Calculated properties

Task: estimate the sX-LDA result for Li3P (space group Pm-3n, no. 223).
Answer: calculated band gap 1.32 eV

Q: What does PBE0 give for AlInBAs3 (space group Cm, no. 8)?
A: The calculated band gap is 1.68 eV.

Task: estimate the r2SCAN+D3(BJ)-ATM result for TiVMo2O6 (space group R3) (remark: doubtful).
Answer: calculated band gap 0.00 eV

Q: What does HISS give for RbCu2VS4 (space group Ama2) (+6.75% shear strain between [100] and [010])?
A: The calculated band gap is 2.56 eV.
Experimentally, unstrained RbCu2VS4 (Ama2) has a band gap of 1.45 eV (optical measurement).

Q: What does LDA give for BeMgGe2P4 (space group I-4, no. 82)?
A: The calculated band gap is 1.02 eV.

Task: estimate the rVV10 result for ordered Al2Hf0.5Zr0.5N2 (space group P2/m, no. 10).
Answer: calculated band gap 0.00 eV

Task: estimate the HISS result for Sr3SSe2 (space group P-3m1, no. 164) (+1% uniaxial strain along [1-100]).
Answer: calculated band gap 3.50 eV

Task: estimate the DD-RSH-CAM result for 2H-WS2 (space group P63/mmc) (at 3 GPa).
Answer: calculated band gap 1.32 eV
Experiment gives WS2 (P63/mmc) at ambient pressure a band gap of 1.32 eV (indirect, bulk).

Q: What does PBEsol give for W2GeC (space group P63/mmc, no. 194)?
A: The calculated band gap is 0.00 eV.

Q: What does LDA give for InCu2 (space group C2/c, no. 15)?
A: The calculated band gap is 0.00 eV.

Task: estimate the HSE12 result for Ga5As2Sb3 (space group R-3m) (on the lattice of In5As2Sb3).
Answer: calculated band gap 0.00 eV

Task: estimate the B3PW91 result for K2GeBr4 (space group C2/m) (+1% biaxial strain in the (001) plane).
Answer: calculated band gap 3.52 eV

Q: What does optB86b-vdW give for ordered GaSe0.75S1.25 (space group P1, no. 1)?
A: The calculated band gap is 0.87 eV.

Q: What does HISS give for TaIr (space group I41/amd)?
A: The calculated band gap is 0.00 eV.

Q: What does DD-r2SCANH give for Cu2SnCl6 (space group R3)?
A: The calculated band gap is 2.79 eV.

Task: estimate the HSEsol result for GaFeMn4 (space group C2/m, no. 12).
Answer: calculated band gap 0.00 eV